MACE-MPA-0 (machine-learned potential) run on Al2 As1 P1 (P3m1, #156), neutral arsenic monovacancy (VAs) (site 2 of 3), 48-atom cell, from the pure elements finished: defect formation energy = 3.24 eV
HSE06@PBE run on O4 Si1 Sn1 (C222_1, #20), (110) face, 15.3 Å film finished: electron affinity = 5.31 eV
PBEsol run on Hf1 O4 Ti1 (C2/m, #12), (100) face, 10.1 Å film finished: electron affinity = 3.66 eV
r2SCAN run on rutile GeO2 (P42/mnm) finished: average volume per atom = 9.3 A^3/atom [experiment: volume 9.26 Å³/atom (diffraction)]
PBE run on LiAlO2 (P41212), (001) surface, 4.7 Å film finished: electron affinity = 2.57 eV
GFN1-xTB (tight binding) run on NbW2SnS8 (P-6m2), neutral Sn-on-S antisite (site 1 of 4), 36-atom cell (remark: doubtful: it relaxed to a cell whose proportions differ from the given one's by over 8%) finished: density of states N(E) averaged over approximately E_F ± 0.4 eV = 0.381 states/eV per atom
r2SCAN run on bcc In, (110) face, 15.8 Å film finished: calculated band gap E_g = 0.00 eV [experiment: bulk In (I4/mmm): band gap 0 eV (a metal, no gap)]
RPBE run on marcasite FeS2, bismuth replacing sulfur (BiS), under +2% of biaxial strain in the (001) plane, 1 in 16 (remark: doubtful: the moment doesn't fit the electron count, so bands are partly filled on this k-mesh) finished: net spin magnetisation per cell = 0.898 μ_B, maximum site-projected spin moment = 0.282 μ_B
PBE run on NaBi, (110) film, about 7 Å thick ({100} on the underlying cubic axes) finished: a-axis length = 4.871 Å, cell parameter along the b axis = 4.885 Å, ⟨d_NN⟩ = 3.412 Å, thickness between the outermost atoms = 5.484 Å
optB86b-vdW run on Ni2GeSi (P21/m), (010) surface, 3.4 Å film (remark: doubtful: it includes the strain energy of another functional's geometry) finished: surface formation energy = 1.63 J/m2
revTPSS run on 3R-MoSe2 (R3m), sheet, 2 layers (remark: doubtful) finished: electron affinity = 3.94 eV
r2SCAN run on demicheleite-(I) (BiSI), neutral iodine monovacancy (VI), 24-atom cell finished: mean outward relaxation of the nearest neighbours around the defect = -0.095 Å, maximum host-atom displacement = 0.177 Å